Q: What does CHGNet 0.3.0 (machine-learned potential) give for cubic trilithium bismuthide (Fm-3m) ((001)-plane biaxial strain: +1.2%)?
A: The average volume per atom is 20 A^3/atom.

Q: What does RPBE give for Ge<sub>3</sub>Hf<sub>3</sub>N<sub>8</sub> (R3) (remark: doubtful: it includes the strain energy of another functional's geometry)?
A: The E<sub>form</sub> is -0.4 eV atom⁻¹.

Task: estimate the GGA-PBEsol result for TiVC2 (P4/mmm).
Answer: average volume per atom 9 A^3/atom

Task: estimate the GGA-PBEsol result for ZrTiSi<sub>2</sub> (Pmm2).
Answer: density of states within about 0.2 eV of the Fermi energy 0.533 states/eV per atom and mean magnitude of the group velocity on the Fermi surface 4.239 10⁵ m/s

Q: What does EAM (force field) give for FePtNi<sub>6</sub> (P4/mmm) (uniaxial strain ∥ [110]: +3%)?
A: The average volume per atom is 11 A^3/atom.

Task: estimate the rSCAN result for GdCoAgB<sub>2</sub> (I-4m2).
Answer: magnetization M 1.7 μ_B/atom

Task: estimate the r²SCAN result for Bi2Pb2O7 (Fd-3m).
Answer: average volume per atom 16 A^3/atom

Q: What does GGA-PBEsol give for Sc2Pt8InSb (R3m) (at 3 GPa)?
A: The density of states within about 0.4 eV of the Fermi energy is 0.480 states/eV per atom.

Q: What does MACE-MPA-0 (machine-learned potential) give for SrAl2ZrO6 (Imm2) (+1.6% biaxial strain in the (001) plane)?
A: The average volume per atom is 11 A^3/atom.

Task: estimate the r²SCAN result for a sheet of Fe2SbPSe6 (remark: doubtful).
Answer: EA 4.0 eV

Task: estimate the GGA-PBE result for BaPbZr2O6 (Amm2) (at 6 GPa).
Answer: hole eff. mass (directional harmonic avg.) 1.616 m0

Q: What does GGA-PBEsol give for RbLuAsI (R3m) (at 2 GPa)?
A: The lattice parameter along the a axis is 4.184 Å, the lattice parameter c is 24.50 Å, the calculated density is 6.201 g/cm^3, the mean NN distance is 2.970 Å, the minimum first-shell distance around Lu is 2.696 Å and the longest Lu–neighbour distance in the first coordination sphere is 2.696 Å.

Q: What does HSE06@PBE give for CdZnS<sub>2</sub> (R3m)?
A: The theoretical bandgap is 2.4 eV.

Q: What does GGA-PBE give for Fe<sub>3</sub>Co<sub>5</sub>B<sub>4</sub> (Amm2)?
A: The average volume per atom is 9 A^3/atom.

Q: What does GGA-PBEsol give for CsGeBr<sub>2</sub>I (Amm2)?
A: The hole eff. mass (directional harmonic avg.) is 0.059 m0.

Q: What does GGA-PBEsol give for Au<sub>2</sub>Ga<sub>2</sub>SeTe<sub>3</sub> (Pmm2) (under 4.5 GPa)?
A: The average volume per atom is 22 A^3/atom.

Q: What does PET-OMat-S+D3(BJ) (machine-learned potential) give for W<sub>2</sub>MoSi<sub>6</sub> (C222) (under 10 GPa)?
A: The average volume per atom is 13 A^3/atom.

Q: What does GLLB-SC give for LiBiO<sub>3</sub> (lithium bismuthate) (R3c) (under 12 GPa)?
A: The theoretical bandgap is 2.4 eV.
In the lab, LiBiO3 (Pccn) at ambient pressure shows an optical gap of 1.7 eV (diffuse reflectance).

Task: estimate the HSE result for RbYCdN<sub>2</sub> (P-4m2).
Answer: theoretical lowest direct bandgap 2.088 eV

Q: What does SevenNet-l3i5 (machine-learned potential) give for Ge<sub>3</sub>Sb<sub>4</sub> (P31c)?
A: The min. optical phonon freq. at Γ (imag. as negative) is 19.39 1/cm.

Q: What does PBEsol+D3 give for LiO4I (I41/a) (remark: doubtful: the cell is unstable against strain in DFT)?
A: The stiffness matrix element C44 is 7.11 GPa, the isotropic Poisson ratio (VRH) is 0.387, the longitudinal sound speed in the polycrystalline material is 3.711 km/s, the shear sound speed (polycrystalline) is 1.593 km/s and the Debye temperature from elastic constants is 235.5 K.

Q: What does PBE0 give for WZ aluminium arsenide ((0001) plane strained biaxially by +3%, remaining dimensions unchanged)?
A: The theoretical bandgap is 2.7 eV.
When unstrained AlAs (F-43m) is measured, the band gap is 2.17 eV (indirect, approximate).

Q: What does HSE06@PBE give for InGaSe2 (P-6m2) (on the lattice of InGaS2)?
A: The theoretical lowest direct bandgap is 1.662 eV.

Task: estimate the GGA-PBEsol result for Ga<sub>2</sub>AlN<sub>3</sub> (I-4m2).
Answer: lattice parameter along the a axis 3.155 Å, lattice parameter c 13.34 Å, calculated density 5.215 g/cm^3, mean NN distance 1.921 Å, minimum first-shell distance around N 1.898 Å and longest N–neighbour distance in the first coordination sphere 1.949 Å

Q: What does GGA-PBEsol give for fcc elemental iron (Fm-3m) (remark: not the ground state)?
A: The density of states within about 0.2 eV of the Fermi energy is 1.635 states/eV per atom, the mean magnitude of the group velocity on the Fermi surface is 3.782 10⁵ m/s, the spin polarization around the Fermi energy is -8.27 % and the maximum local spin moment is 0.421 μB.
As measured, Fe (Fm-3m) has an ordered moment of 0.7 μB (fcc, for Fe, metastable fcc phase).

Q: What does GGA-PBE give for Cd2WGeO6 (R3)?
A: The calculated density is 7.174 g/cm^3, the mean NN distance is 2.032 Å, the lattice parameter along the a axis is 5.611 Å, the lattice parameter c is 14.70 Å and the ⟨d<sub>NN</sub>⟩ (W site, 6-fold coordination) is 1.968 Å.

Q: What does LDA give for AgCoO<sub>2</sub> (silver cobaltite) (R-3m) (uniaxial strain ∥ [0001]: +1.5%) (remark: doubtful: the gap is so narrow that the bands may be crossed or inverted)?
A: The theoretical bandgap is 0.1 eV.

Q: What does GGA-PBE give for GeSiO<sub>4</sub> (Cmmm) (+2% [100] uniaxial strain, lateral dimensions fixed)?
A: The min. optical phonon freq. at Γ (imag. as negative) is 191.3 1/cm and the average electronic part of the relative permittivity is 3.991.

Task: estimate the GGA-PBEsol result for Nb<sub>4</sub>VSe<sub>8</sub> (P6<sub>3</sub>/mmc) (under 8 GPa).
Answer: magnetization M 0.1 μ_B/atom

Q: What does PBE+U give for Eu<sub>2</sub>Ni<sub>12</sub>As<sub>4</sub>P<sub>3</sub> (P-6)?
A: The maximum local spin moment is 6.670 μB.

Task: estimate the r²SCAN result for B2 MnPd (Pm-3m) (remark: not the ground state).
Answer: average volume per atom 15 A^3/atom
Measurements on MnPd (Pm-3m) find a volume of 15.63 Å³/atom (diffraction).

Task: estimate the GGA-PBEsol result for CaMg<sub>3</sub>H<sub>8</sub> (Immm).
Answer: hole eff. mass (directional harmonic avg.) 0.808 m0